| Crystal | Space group | System | Functional | Result | observed |
|---|---|---|---|---|---|
| Sn2CSi | P-4m2 | - | r2SCAN meta-GGA | unit-cell parameter a 3.904 Å; lattice parameter c 5.598 Å; density 5.400 g/cm³; average nearest-neighbor distance 2.348 Å; mean separation ⟨d⟩ between tin and its 4 closest neighbors 2.408 Å | - |
| alpha-Ti | P63/mmc | - | SCAN | volume per atom 17.2 Å3/atom | volume 17.66 Å³/atom (diffraction) |
| HfSTe | - | 2D sheet | PBE+D3(BJ) | WF 4.60 eV | - |
| LaScO3 | P6_3/mmc | - | GGA-PBE | conduction-band effective mass 1.03 m_0 | - |